M'-lutetium tantalate, (010) in-plane biaxial strain of +1.5%; RS-DDH; calculated band gap: 6.03 eV
YSc₂SiC in P4/mmm; WC; calculated band gap: 0.00 eV
Li₂SiSe₃ in Cmc2₁; HSE06 hybrid DFT; calculated band gap: 3.32 eV
Ga5AlB2N8 in P3m1, at 12 GPa; r2SCAN meta-GGA; calculated band gap: 3.24 eV
Sr₃Mg₂Ag₂Sb₄ in P-3m1, in the Sr₃Mg₂Ag₂As₄ lattice; HSE06 hybrid DFT; calculated band gap: 0.32 eV
Te (tellurium) in P3₁21, uniaxial strain ε = +1.2% along [0001]; r2SCAN-L; calculated band gap: 0.44 eV [measured: Te (P3121): band gap = 0.34 eV (at 10 K, by optical absorption, on a single crystal)]
W₂Rh₂CoAl₅ in P1, ordered P1 structure; r2SCAN+rVV10; calculated band gap: 0.00 eV
Mo2WGa3O12 in C2/m; mTASK; calculated band gap: 0.00 eV
MgZn₄S₃Se₂ in R3m; HSE06 hybrid DFT; calculated band gap: 2.55 eV
Ca2MnI6 in P-31m, at 0.5 GPa; HSE06 hybrid DFT; calculated band gap: 4.06 eV
C₁₈H₁₂N₂S₂ in P-1, at a pressure of 8 GPa; DFT-LDA; calculated band gap: 0.00 eV
CoPtF₆ in P-31c; HSE06 hybrid DFT; calculated band gap: 3.13 eV
Y₄Al₃N₇ in R3m; CAM-B3LYP+SOC; calculated band gap: 4.06 eV
BaBi2O4 in R-3m; DD-r2SCANH; calculated band gap: 3.94 eV
La₂Pt₈NiPd in P-6m2; HISS; calculated band gap: 0.00 eV
ZnIn₃AsSe₄ in P1, ordered P1 structure with 50% unlike-atom pairs; GW (G0W0@r2SCAN); calculated band gap: 1.75 eV